In4Se3S, sheet, +1.6% biaxial strain in its plane by DFT (r2SCAN) → electron effective mass 0.20 m_e
AuYOS (space group #156) by DFT (r2SCAN) → calculated smallest direct gap 1.455 eV
Zn3Ge3P4Cl4 (space group Imm2) by vdW-DF → calculated band gap 0.4 eV
MoW$_{3}$Se$_{8}$ (space group #44), +1% biaxial strain in the (001) plane, other dimensions held by PBE+D3(BJ) → hole mass (harmonic mean over directions) 0.892 m_e, energy relative to the unstrained cell 1.566 meV/atom, mean in-plane stress, positive in tension 1.345 GPa
In$_{2}$ClBr (space group #166) by MS2 → calculated band gap 1.2 eV
Nb$_{6}$AsP$_{5}$ (space group #8), -1% uniaxial strain along [001] by DFT-PBE → volume 16 Å³/atom
Ni3Sn (space group Fm-3m) by DFT-PBEsol → lattice constant a 5.845 Å, density 9.806 g/cm³, mean distance to the nearest neighbour 2.531 Å [observed: a = 5.98 Å (diffraction)]
WSe$_{3}$ (tungsten triselenide) (space group #221) by rev-vdW-DF2 → formation energy 0.3 eV/atom
3R-MoSSe (space group R3m), at 2 GPa by DFT (LDA) → calculated smallest direct gap 1.777 eV
WS$_{2}$ (tungsten(IV) sulfide) (space group #194), +4.5% uniaxial strain along [1-100] by GW (G0W0@PBE) → calculated band gap 1.2 eV [observed: unstrained WS2 (P63/mmc): band gap = 1.35 eV (indirect, bulk)]
ZrHf$_{3}$Se$_{8}$ (space group #12), -2.4% biaxial strain in the (100) plane by PBE+D3(BJ) → volume 23 Å³/atom
Al$_{4}$AsSb$_{3}$ (space group #160), +3% biaxial strain in the (0001) plane by PBE0 → calculated smallest direct gap 1.340 eV